Computed values

When Sc2InN3 (Immm, orthorhombic) is calculated with DFT (PBE) (remark: without LO-TO splitting), the highest-frequency Γ mode without LO–TO splitting is 532 cm-1.
We ran DFT (PBE) on HfTi2C3 (I4/mmm, tetragonal) (remark: without LO-TO splitting) and found that its highest-frequency Γ mode without LO–TO splitting is 663 cm-1.
When NiCu2Al (F-43m, cubic) is calculated with SevenNet-0 (machine-learned potential) (remark: without LO-TO splitting), the highest-frequency Γ mode without LO–TO splitting is 273 cm-1.
We ran DFT (PBE) on zinc blende FeN (F-43m, cubic) (biaxially strained by +2.4% in the (001) plane, cell otherwise fixed) (remark: without LO-TO splitting) and found that its highest-frequency Γ mode without LO–TO splitting is 579 cm-1.
We ran DFT (PBE) on a two-dimensional structure of AgBP2S6 (biaxially strained in plane by -1.5%) (remark: without LO-TO splitting) and found that its highest-frequency Γ mode without LO–TO splitting is 678 cm-1.
When Mg6WTeO12 (R-3, rhombohedral) is calculated with DFT (PBEsol) (remark: without LO-TO splitting), the highest-frequency Γ mode without LO–TO splitting is 832 cm-1.
We ran PET-OMAD-S (machine-learned potential) on ordered In2S2.5Se0.5 (C2, monoclinic) (+1% axial strain in the [100] direction) (remark: without LO-TO splitting) and found that its highest-frequency Γ mode without LO–TO splitting is 325 cm-1.
When ZnAg7 (Pmm2) is calculated with MACE-MPA-0 (machine-learned potential) (remark: without LO-TO splitting), the highest-frequency Γ mode without LO–TO splitting is 151 cm-1.
When ordered Hf0.5Zr0.25Ti0.25O2 (P-4m2, tetragonal) (biaxially strained by +2.4% in the (001) plane, cell otherwise fixed) is calculated with DFT (LDA) (remark: without LO-TO splitting), the highest-frequency Γ mode without LO–TO splitting is 647 cm-1.
We ran DFT (PBEsol) on zinc blende HgSe (F-43m, cubic) (remark: without LO-TO splitting) and found that its highest-frequency Γ mode without LO–TO splitting is 127 cm-1. In experiments on it, the highest zone-centre phonon is 133 cm⁻¹ (90 K, Raman scattering).
We ran DFT (PBEsol) on ordered Ta0.5Nb0.5C (R-3m, rhombohedral) (pressurized to 3 GPa) (remark: without LO-TO splitting) and found that its highest-frequency Γ mode without LO–TO splitting is 683 cm-1.
When ordered W0.5Mo0.5S2 (P-6m2, hexagonal) (+1.5% biaxial strain parallel to (0001)) is calculated with PBE+D3(BJ) (remark: without LO-TO splitting), the highest-frequency Γ mode without LO–TO splitting is 460 cm-1.